Calculated properties

PBE run on Cu, W_Cu, on 1 of 27 sublattice sites finished: near-Fermi-level density of states (DOS, window half-width ≈ 0.4 eV) = 0.463 states/eV per atom
PBE run on Cd₃SSeTe (P3m1), As_S (site 2 of 2), on 1 of 6 sublattice sites finished: substitutional energy = 1.70 eV
PBEsol+D3 run on ordered Mg₀.₂₅Cd₀.₇₅S(010) surface (P2₁/m), slab thickness = 3.8 Å finished: ionization potential = 5.45 eV
PBE+D3 run on BiNa₂SbO₄(100) surface (C2), slab thickness = 5.9 Å finished: ionization potential = 5.32 eV
PBEsol run on ordered Hg₀.₅Zn₀.₅Se(11-20) surface (R3m), slab thickness = 8.3 Å finished: surface energy per unit area = 0.23 J/m²
PBE+D3(BJ) run on tetradymite-type Bi2SeTe2 (R-3m), sheet, 3 layers finished: ionization potential = 5.04 eV
HSE06@PBE run on WMoS4 (Cm) finished: calculated smallest direct gap = 2.040 eV; vs experiment: WMoS4 (alloy, P63/mmc): smallest direct gap 1.92 eV (80 K, reflectance)
PBE+D3 run on Cd₂SbPS₆ (Cm), ultrathin sheet, 1 ML (remark: doubtful) finished: electron affinity χ = 4.92 eV
WC run on ordered Hf₀.₅Zr₀.₅(11-20) surface (P-6m2), slab thickness = 6.3 Å (remark: doubtful) finished: near-Fermi-level density of states (DOS, window half-width ≈ 0.2 eV) = 1.096 states/eV per atom
PBEsol+D3(BJ) run on Na4H3F (P4/mmm), (110) surface, 9.5 Å film finished: ionization potential = 4.25 eV
MACE-MPA-0+D3(BJ) (machine-learned potential) run on Be2Zn3O5 (Imm2) finished: polycrystalline shear modulus in the Voigt-Reuss-Hill approximation = 64.29 GPa, E_VRH = 168.8 GPa, νH = 0.313, polycrystalline P-wave velocity = 6.846 km/s, transverse elastic wave velocity in the polycrystal = 3.571 km/s, Debye temperature from elastic constants = 558.0 K
PBE+D3(BJ) run on AlInSSe (Pm) finished: density = 4.162 g cm⁻³, mean NN distance = 2.477 Å, lattice constant a = 6.568 Å, b-axis length = 3.795 Å, c-axis lattice parameter = 16.19 Å, ∠(a, c) of the conventional cell = 90.06 deg